DFT results

crystal & symmetry & case & theory & remark & result & experimental value \\
\hline
beta-boron oxide & Cmc2₁ & - & DFT (r2SCAN) & - & volume 7 Å³/atom & B2O3 (P3121): volume = 9.05 Å³/atom (diffraction) \\
trigonal Ti₃STe₅ & P3m1 & cell parameters taken from Zr₃STe₅ & r2SCAN+rVV10 & - & minimum optical phonon frequency ω_min at the Γ point (imaginary modes negative) 14.71 cm^-1 & - \\
cubic lithium hexafluoroarsenate (LiAsF₆) & Fm-3m & cell parameters taken from LiPF₆ & DFT (r2SCAN) & without LO-TO splitting & maximum zone-center phonon frequency (no LO-TO splitting) 753 cm^-1 & unstrained LiAsF6 (R-3): highest zone-centre phonon = 712 cm⁻¹ (powder, infrared absorption) \\
monoclinic HfSnS₃Se & Cm & cell parameters taken from HfPtS₃Se & rVV10 & doubtful: it relaxed to a cell whose proportions differ from the given one's by over 8%; without LO-TO splitting & maximum zone-center phonon frequency (no LO-TO splitting) 337 cm^-1 & - \\